Simulation summary

PbCr2SiO6 [P4mm] by LDA (remark: doubtful: it includes the strain energy of another functional's geometry) -> enthalpy of formation -1.79 eV atom⁻¹
Ag₃Cu₃Sn₂ [Pm, monoclinic] by PET-MAD-S 1.6 (machine-learned potential) -> enthalpy of formation 0.09 eV atom⁻¹
Cu₂ZnSnS₄ [I4̄2m, tetragonal] by LDA -> enthalpy of formation -0.57 eV atom⁻¹; vs experimental value: Cu2ZnSnS4 (I-4): formation enthalpy = -467.6 kJ/mol
ZrTaTi2Si4 [Pmmm] by r²SCAN -> enthalpy of formation -0.44 eV atom⁻¹
In₃Ga₂AlSb₆ [Cm, monoclinic] by PBEsol -> enthalpy of formation -0.07 eV atom⁻¹
Pb₂CGe [Pmn2₁, orthorhombic] by PBEsol -> enthalpy of formation 0.96 eV atom⁻¹
ordered W₀.₅Mo₀.₅PI [P6̄m2, hexagonal] by LDA (remark: doubtful: it includes the strain energy of another functional's geometry) -> enthalpy of formation -0.03 eV atom⁻¹
CaMn2P2 [P-3m1], spins ferromagnetic by AM05 (remark: doubtful: it includes the strain energy of another functional's geometry) -> enthalpy of formation -0.69 eV atom⁻¹